Simulation summary

PBEsol gives SiSn (Cm) (+4.5% shear strain between [100] and [010]) an E_strain of 5.236 meV per atom and a stress in shear of 1.413 GPa. HSE06 gives monoclinic Cu4In3ScO8 (P2/m) a calculated minimum direct energy gap of 2.159 eV. PBEsol predicts that orthorhombic MnCoB2 (Pmn21) has a magnetic moment per atom of 0.5 μB per atom. Measurements on Co0.5Mn0.5B (alloy, Pnma) find a saturation moment per atom of 0.4245 μB (VSM). PBE gives orthorhombic V3Ga (Cmmm) (remark: doubtful) a unit-cell parameter b of 4.163 Å. Tersoff (force field) predicts that wurtzite ZnO (P63mc) (+2.4% uniaxial strain along [0001]) has an average volume per atom of 12 A^3/atom. As measured, unstrained ZnO (P63mc) has a volume of 11.90 Å³/atom (293 K, diffraction). PBEsol gives rhombohedral Sc2InAlN4 (R-3m) (R-3m order with 20% unlike pairs) a crystallographic density Dx of 5.515 g/cm3, a mean distance to the closest neighbouring atom of 2.187 Å, a unit-cell parameter a of 3.133 Å and a c of 61.17 Å. r²SCAN predicts that orthorhombic SrPbPBr (Pmm2) has a formation energy per atom of -1.0 eV atom⁻¹. PET-OMat-S (machine-learned potential) gives HgZn5S6 (P3m1) a bulk elastic modulus of 65 GPa. PBE predicts that tetragonal Mn2HgPb (P4/mmm) (remark: not the ground state) has a lowest ω_opt(Γ) (< 0 if imaginary) of 46.01 cm^-1. PBE+D3 gives a sheet of SrBi2O4 (+1.5% biaxial strain in its plane) an electron effective mass of 0.75 m_e. MACE-MPA-0+D3(BJ) (machine-learned potential) gives orthorhombic CdHg2ZnTe4 (Pmm2) a lowest ω_opt(Γ) (< 0 if imaginary) of 22.05 cm^-1. LDA gives wurtzite BN a Debye temperature derived from elastic moduli of 1932 K. When it is measured, the Debye temperature is 1400 K (wurtzite, 300 K).